Simulation summary

We ran DFT (r2SCAN) on B3K2Na3 in No. 139 (no spin) and found that its density is 1.25 g/cm³, its cohesive energy is 2.93 eV/atom and its states at Fermi level is 0.269 per eV per atom. We ran DFT (r2SCAN) on BaMnGe in P4/nmm and found that its volume is 27.0 Å³ per atom. Experiment gives BaMnGe (P4/nmm) a volume of 26.93 Å³/atom (diffraction). When YInHfTe5 in P21/c is calculated with r²SCAN+rVV10, the volume is 33.6 Å³ per atom. When nickel trifluoride in No. 15 is calculated with r²SCAN+U, the net moment is 0.25 μB per atom. We ran DFT (r2SCAN) on Zr3B2 in P4/mbm and found that its density is 6.44 g/cm³, its energy above competing phases is 154 meV/atom, its cohesive energy is 6.37 eV/atom and its states at Fermi level is 0.69 per eV per atom. We ran r²SCAN+rVV10 on As2InRu in No. 14 and found that its net moment is 0.00 μB per atom. When tetraphosphorus nonaoxide in No. 11 is calculated with hybrid DFT (HSE06), the calculated band gap is 6.36 eV. We ran DFT (r2SCAN) on TiTa2AgZnSn2Ge in Cm (no spin) and found that its energy of formation is -0.16 eV per atom. When B4CrMo in No. 156 (double counting: fixed, bands: r2scan, kelvin: 600) is calculated with r²SCAN+DMFT at 600 K with a fixed double counting, the magnetic ions' share of the states at the poorer edge of the gap by DMFT, taken as 0 if there is no gap or a wide band sets it is 0.00 %. When the (010) surface of Ca2Y2MnFeZr2O12 in Cc is calculated with DFT (r2SCAN), the surface energy is 1.13 J/m². When silicon monosulfide in No. 15 is calculated with diffusion Monte Carlo on cohesion (with LDA's fixed nodes, against r²SCAN+rVV10), the correction by diffusion Monte Carlo to the cohesive energy is -0.14 eV per atom. We ran r²SCAN+rVV10 on MgBeSe2 in Pmn21 and found that its volume is 18.9 Å³ per atom.